DFT results

With r²SCAN, we obtain for NiScP (space group P-62m) a mean atomic volume of 13.9 Å³ per atom.

In experiments on Sc2SrS4 (Pnma), the volume is 21.44 Å³/atom (diffraction). Calculations on Sc₂SrS₄ (space group P2/m) with r²SCAN yield a mean atomic volume of 24.1 Å³ per atom.

Calculations on Cu₂Ti₂SiP (space group P4mm) with PBEsol yield a mean atomic volume of 13.1 Å³ per atom.

Calculations on Bi₂PbPt₃ (space group R-3m) with r2SCAN+rVV10 yield a mean atomic volume of 25.4 Å³ per atom.

Calculations on PdMnAs₂ (space group P-3m1) with r²SCAN yield a mean atomic volume of 17.2 Å³ per atom.

With HSE06+D3, we obtain for chalcopyrite ZnSiP₂ a mean atomic volume of 18.4 Å³ per atom.

With r2SCAN+rVV10, we obtain for PaPS (space group P2₁/c) a mean atomic volume of 23.8 Å³ per atom.

With r²SCAN, we obtain for InPt₄PdSi (space group P4/mmm) a mean atomic volume of 15.8 Å³ per atom.

With r²SCAN, we obtain for Au₂BaH (space group Imm2) a mean atomic volume of 22.2 Å³ per atom.

With PBE0, we obtain for Cs8Hf4AsF21 (space group P3m1) a mean atomic volume of 22.3 Å³ per atom.

With r²SCAN, we obtain for CoPS₃ (space group C2/m) a mean atomic volume of 19.9 Å³ per atom.

With r²SCAN, we obtain for Ca2ReH6 (space group Fm-3m) a mean atomic volume of 10.9 Å³ per atom.